compound; symmetry; theory; result; observed
ordered Zr0.5Ti0.5S2; Pmmn; PBE; "density ρ 2.861 g cm⁻³; average distance from each atom to its closest neighbor 2.423 Å; a 3.569 Å; unit cell dimension b 4.955 Å; mean S-site bond distance (CN = 2) 2.453 Å"; -
LuZrNbAl intermetallic; Pmm2; PBE; "density ρ 7.546 g cm⁻³; average distance from each atom to its closest neighbor 2.998 Å; a 3.172 Å; unit cell dimension b 4.940 Å; lattice constant c 5.421 Å; mean Zr-site bond distance (CN = 12) 3.125 Å"; -
MnAl4; Im-3m; PBE; "density ρ 3.044 g cm⁻³; average distance from each atom to its closest neighbor 2.434 Å; a 5.622 Å; mean Al-site bond distance (CN = 2) 2.434 Å"; MnAl4 (phase not stated): density = 3.624 g/cm³ (X-ray)
ScTaPd2Ge2; R3m; PBE; "density ρ 8.640 g cm⁻³; average distance from each atom to its closest neighbor 2.595 Å; a 4.290 Å; lattice constant c 21.13 Å; average distance from the Ge site to its first coordination shell 2.808 Å"; -
magnesium scandium sulfide; Fd-3m; PBEsol; "density ρ 2.716 g cm⁻³; average distance from each atom to its closest neighbor 2.474 Å; a 10.58 Å; mean Sc-site bond distance (CN = 6) 2.565 Å"; a = 10.627 Å (diffraction)
CaSnO2S; P4/mmm; PBEsol; "density ρ 4.489 g cm⁻³; average distance from each atom to its closest neighbor 2.286 Å; a 4.026 Å; lattice constant c 5.086 Å; mean Ca-site bond distance (CN = 12) 3.111 Å"; -
BiSbTe3; C2/m; PBE+D3(BJ); "density ρ 7.465 g cm⁻³; average distance from each atom to its closest neighbor 2.934 Å; a 15.32 Å; unit cell dimension b 4.273 Å; lattice constant c 9.725 Å; angle between the a and c axes of the conventional cell 94.24 deg"; -
Ir4InAlB4; C2/m; PBEsol; "density ρ 13.46 g cm⁻³; average distance from each atom to its closest neighbor 2.243 Å; a 12.72 Å; unit cell dimension b 2.923 Å; lattice constant c 6.553 Å; angle between the a and c axes of the conventional cell 105.1 deg"; -
YZn intermetallic; R-3m; PBEsol; "density ρ 5.313 g cm⁻³; average distance from each atom to its closest neighbor 2.990 Å; a 3.597 Å; lattice constant c 12.91 Å; minimum nearest-neighbour distance for Zn 2.990 Å"; -
ordered YSc1.5Ga0.5N3; Cm; PBE; "density ρ 5.200 g cm⁻³; average distance from each atom to its closest neighbor 2.225 Å; a 16.88 Å; unit cell dimension b 3.255 Å; lattice constant c 5.694 Å; angle between the a and c axes of the conventional cell 107.8 deg"; -
AlNb2Mo3Co7 intermetallic; R3m; PBEsol; "density ρ 9.302 g cm⁻³; average distance from each atom to its closest neighbor 2.443 Å; a 4.733 Å; lattice constant c 25.20 Å; mean Al-site bond distance (CN = 16) 2.764 Å"; -
TiZrN2; P4/mmm; PBE; "density ρ 6.286 g cm⁻³; average distance from each atom to its closest neighbor 2.222 Å; a 3.151 Å; lattice constant c 4.445 Å; mean Ti-site bond distance (CN = 6) 2.226 Å"; -
MgGe2SiO5; P3m1; rVV10; "density ρ 3.804 g cm⁻³; average distance from each atom to its closest neighbor 1.936 Å; a 3.014 Å; lattice constant c 15.40 Å; mean Si-site bond distance (CN = 6) 1.930 Å"; -
ZrTaF6 (zirconium tantalum fluoride); Fm-3m; r2SCAN; "density ρ 4.484 g cm⁻³; average distance from each atom to its closest neighbor 2.057 Å; a 8.301 Å; mean Ta-site bond distance (CN = 6) 2.051 Å"; -
Au3CuSn2; Immm; r2SCAN; "density ρ 12.78 g cm⁻³; average distance from each atom to its closest neighbor 2.751 Å; a 4.025 Å; unit cell dimension b 4.289 Å; lattice constant c 13.43 Å; average distance from the Au site to its first coordination shell 2.873 Å"; -
hafnium orthosilicate; C2/m; PBEsol; "density ρ 6.257 g cm⁻³; average distance from each atom to its closest neighbor 1.749 Å; a 12.11 Å; unit cell dimension b 3.729 Å; lattice constant c 6.900 Å; angle between the a and c axes of the conventional cell 112.8 deg"; HfSiO4 (zircon type (hafnon), I41/amd): density = 6.95 g/cm³ (synthetic)